Calculated properties

formula	symmetry	system	experiment	theory	result
Nb2GeAs	P6_3/mmc, No. 194	-	-	r²SCAN	mean atomic volume 18.1 Å3/atom
L10 NiFe	-	+0.5% strain applied along the [100] axis	unstrained Fe0.5Ni0.5 (alloy, Fm-3m): saturation moment per atom 1.69 μB (experimental value quoted from Swartzendruber et al.)	LDA (VWN)	magnetic moment 1.54 μ_B/atom
GaInB2N4	P4/mmm, No. 123	-	-	GGA-PBEsol	E_form 0.79 eV/atom
dicesium trisulfide	Cmc2_1, No. 36	(010) plane strained biaxially by +2%	-	GGA-PBEsol	lowest zone-centre optic mode frequency (negative when imaginary) 31.34 cm-1
Ti5CN4	I4/m	-0.8% biaxial strain in the (001) plane	-	r²SCAN	mean atomic volume 9.5 Å3/atom
InGa2N3	P3m1, No. 156	-	-	r²SCAN	calculated min. direct gap 0.930 eV
BaZnOSe	Pm, No. 6	under biaxial strain of +3% in the (001) plane, other dimensions fixed	-	PW91	average electron effective mass 0.36 m_0
Ti3Nb2N5	R-3m, No. 166	+3.6% shear, axes [11-20] and [0001]	-	MACE-MPA-0 (machine-learned potential)	elastic strain energy 8.022 meV atom⁻¹; shear stress component 7.109 GPa
CoPd	P4/mmm	-	-	EAM (force field)	mean atomic volume 13.2 Å3/atom
SnGeSb4Te8	-	sheet, -1% uniaxial strain along a shortest lattice vector	-	GGA-PBE	conduction band minimum below the vacuum level 4.19 eV
rock salt niobium monocarbide	-	-	C44 150 GPa (rock salt, single crystal), Poisson's ratio 0.22 (298 K), Debye temperature 761 K (NaCl type, calorimetric)	r²SCAN	c44 171.0 GPa; ν_VRH 0.232; aggregate compressional wave velocity V_P 8.746 km/s; v_t (polycrystal) 5.169 km/s; Θ_D (elastic) 756.4 K
magnesium chloride	P4_2/mnm, No. 136	-	-	GGA-PBE	average electron effective mass 0.37 m_0